In7N3P3As (#8), Zn(In) center (site 3 of 7), 1 in 14
functional: r2SCAN
length of lattice vector a: 12.95 angstrom
b-axis lattice constant: 3.805 angstrom
cell length c: 11.82 angstrom
mean shortest interatomic distance from the doping site: 1.999 angstrom
per-atom volume change ΔV/V_0: -2.105 %

SrSb2 (#11)
functional: r2SCAN
length of lattice vector a: 4.954 angstrom
b-axis lattice constant: 4.307 angstrom
cell length c: 9.327 angstrom
mass per unit volume: 5.618 g/cc
mean nearest-neighbour distance: 3.083 angstrom
angle between the a and c axes of the conventional cell: 100.4 deg
lab value: a = 4.887, b = 4.28, c = 9.177 Å (experimental cell quoted from ICSD entry 52307, on the paper's own axes)

Ca5Au4Ge (#123)
functional: r2SCAN
length of lattice vector a: 3.577 angstrom
cell length c: 18.35 angstrom
mass per unit volume: 7.503 g/cc
mean nearest-neighbour distance: 3.113 angstrom
minimum nearest-neighbour distance: 3.106 angstrom

NiIn2Te4 (#82), Sb(Te) center, 1 in 20
functional: r2SCAN
length of lattice vector a: 6.035 angstrom
cell length c: 12.27 angstrom
per-atom volume change ΔV/V_0: -0.581 %

Fe4Pt5Ni (#123), Zn(Fe) center (site 2 of 2), 12.5% Zn
functional: PBEsol
length of lattice vector a: 2.703 angstrom
cell length c: 18.31 angstrom
mean distance between the dopant and its 12 nearest neighbours: 2.675 angstrom
per-atom volume change ΔV/V_0: 0.594 %

ZrAgZn2 (Cmcm)
functional: r2SCAN
length of lattice vector a: 6.407 angstrom
b-axis lattice constant: 9.672 angstrom
cell length c: 4.392 angstrom
mass per unit volume: 8.050 g/cc
mean nearest-neighbour distance: 2.730 angstrom
average bond length from Ag to its 12 closest atoms: 2.891 angstrom

NaIBr2 (#194)
functional: HSE06
length of lattice vector a: 4.657 angstrom
cell length c: 16.45 angstrom
mass per unit volume: 3.330 g/cc
mean nearest-neighbour distance: 2.787 angstrom
minimum nearest-neighbour distance: 2.705 angstrom

In2B3N5 (#8)
functional: r2SCAN
length of lattice vector a: 10.59 angstrom
b-axis lattice constant: 2.804 angstrom
cell length c: 7.849 angstrom

MgCdTe2 (#43)
functional: HSE06
length of lattice vector a: 9.198 angstrom
b-axis lattice constant: 9.198 angstrom
cell length c: 13.04 angstrom
mass per unit volume: 4.720 g/cc
mean nearest-neighbour distance: 2.806 angstrom
average bond length from Cd to its 4 closest atoms: 2.844 angstrom

Sc2Ni12P7 (#174)
functional: r2SCAN
length of lattice vector a: 8.919 angstrom
cell length c: 3.575 angstrom
lab value: a = 9.074, c = 3.592 Å (295 K, diffraction)

Fe10GaAl5 (#5)
functional: r2SCAN
length of lattice vector a: 10.41 angstrom
b-axis lattice constant: 9.304 angstrom
cell length c: 4.663 angstrom

Sr3HfFe2O9 (#164), Ru(Fe) center, 1 in 6
functional: r2SCAN
length of lattice vector a: 5.580 angstrom
cell length c: 6.851 angstrom
mean distance between the dopant and its 6 nearest neighbours: 1.937 angstrom
per-atom volume change ΔV/V_0: 1.880 %

rock-salt zinc(II) oxide (#225)
functional: PBEsol
length of lattice vector a: 4.274 angstrom
mass per unit volume: 6.922 g/cc
mean nearest-neighbour distance: 2.137 angstrom
average bond length from Zn to its 6 closest atoms: 2.137 angstrom
lab value: a = 4.28 Å (rock-salt (NaCl), metastable, retained after pressure release, energy-dispersive X-ray diffraction), density 6.91 g/cm³ (rock salt)

ScAl5N6 (#157)
functional: HSE06
length of lattice vector a: 5.513 angstrom
cell length c: 4.988 angstrom
mass per unit volume: 3.338 g/cc
mean nearest-neighbour distance: 1.898 angstrom
minimum nearest-neighbour distance: 1.863 angstrom

RbNaZnS2 (#15)
functional: HSE06
length of lattice vector a: 8.182 angstrom
b-axis lattice constant: 11.72 angstrom
cell length c: 6.471 angstrom

CrPtPd6 (P4/mmm), Au substituting for Pt, 1 in 4
functional: r2SCAN
length of lattice vector a: 5.517 angstrom
cell length c: 3.928 angstrom
mean distance between the dopant and its 12 nearest neighbours: 2.797 angstrom
per-atom volume change ΔV/V_0: 0.456 %

WPd3 (#59)
functional: r2SCAN
length of lattice vector a: 4.552 angstrom
b-axis lattice constant: 5.403 angstrom
cell length c: 4.814 angstrom
mass per unit volume: 14.11 g/cc
mean nearest-neighbour distance: 2.702 angstrom
minimum nearest-neighbour distance: 2.701 angstrom

MnAlSi (#129), In(Al) center, 1 in 8
functional: r2SCAN
length of lattice vector a: 3.808 angstrom
cell length c: 5.888 angstrom
mean distance between the dopant and its 9 nearest neighbours: 2.730 angstrom
per-atom volume change ΔV/V_0: 2.151 %

In3AlSb4 (#2)
functional: r2SCAN
length of lattice vector a: 4.221 angstrom
b-axis lattice constant: 7.279 angstrom
cell length c: 7.436 angstrom

Ti2TaGe6 (#21), Si(Ge) center (next to 5 Ge, 1 Ta and 4 Ti), 1 in 24
functional: r2SCAN
length of lattice vector a: 4.921 angstrom
b-axis lattice constant: 8.508 angstrom
cell length c: 6.771 angstrom
mean distance between the dopant and its 10 nearest neighbours: 2.744 angstrom
per-atom volume change ΔV/V_0: -0.434 %

RuIr2Cu2Al4 (C2)
functional: r2SCAN
length of lattice vector a: 5.724 angstrom
b-axis lattice constant: 5.726 angstrom
cell length c: 9.112 angstrom

weberite-type Na2NiCrF7
functional: r2SCAN
remark: not the ground state
length of lattice vector a: 7.147 angstrom
b-axis lattice constant: 10.21 angstrom
cell length c: 7.395 angstrom
lab value: a = 7.183, b = 10.224, c = 7.414 Å (powder, on the paper's own axes)

Gd2O2Te (I4/mmm)
functional: PBEsol
length of lattice vector a: 3.925 angstrom
cell length c: 12.44 angstrom
mass per unit volume: 8.214 g/cc
mean nearest-neighbour distance: 2.491 angstrom
minimum nearest-neighbour distance: 2.259 angstrom
lab value: a = 3.962, c = 12.532 Å (diffraction)

Nb3Sb2Te5 (I-43m), Ti substituting for Nb, 1 in 12
functional: r2SCAN
length of lattice vector a: 9.893 angstrom
mean distance between the dopant and its 9 nearest neighbours: 2.930 angstrom
per-atom volume change ΔV/V_0: -0.052 %

wurtzite-stannite MgCu2SiS4, As(S) center (site 2 of 3), 1 in 16
functional: r2SCAN
length of lattice vector a: 7.528 angstrom
b-axis lattice constant: 6.439 angstrom
cell length c: 6.220 angstrom
mean distance between the dopant and its 4 nearest neighbours: 2.374 angstrom
per-atom volume change ΔV/V_0: 1.139 %

Ta2Ni2GeSi (#26), Al(Si) center, 1 in 4
functional: r2SCAN
length of lattice vector a: 3.717 angstrom
b-axis lattice constant: 7.104 angstrom
cell length c: 6.238 angstrom
mean distance between the dopant and its 9 nearest neighbours: 2.549 angstrom
per-atom volume change ΔV/V_0: 0.813 %

InGa7P5As3 (#8), Ge(Ga) center (site 6 of 7), 7.14% Ge
functional: r2SCAN
length of lattice vector a: 25.88 angstrom
b-axis lattice constant: 3.989 angstrom
cell length c: 6.845 angstrom
per-atom volume change ΔV/V_0: 0.805 %

layered LiRhO2
functional: HSE06
length of lattice vector a: 3.021 angstrom
cell length c: 14.15 angstrom
lab value: a = 3.02, c = 14.3 Å (CsCl2I type)

Cu2Sb-type manganese aluminum germanide
functional: r2SCAN
length of lattice vector a: 3.859 angstrom
cell length c: 5.987 angstrom
lab value: a = 3.914 Å

VAu3 (#221)
functional: r2SCAN
length of lattice vector a: 4.090 angstrom
mass per unit volume: 15.58 g/cc
mean nearest-neighbour distance: 2.892 angstrom
average bond length from Au to its 12 closest atoms: 2.892 angstrom

KTbS2 (#166)
functional: PBEsol
length of lattice vector a: 4.014 angstrom
cell length c: 21.71 angstrom
mass per unit volume: 4.311 g/cc
mean nearest-neighbour distance: 2.848 angstrom
minimum nearest-neighbour distance: 2.744 angstrom
lab value: a = 4.051, c = 21.87 Å (α-NaFeO2 type, X-ray diffraction)

WSeTe (#59), P(Se) center, 1 in 8
functional: r2SCAN+rVV10
length of lattice vector a: 3.423 angstrom
b-axis lattice constant: 13.71 angstrom
cell length c: 5.919 angstrom
mean distance between the dopant and its 3 nearest neighbours: 2.418 angstrom
per-atom volume change ΔV/V_0: -0.918 %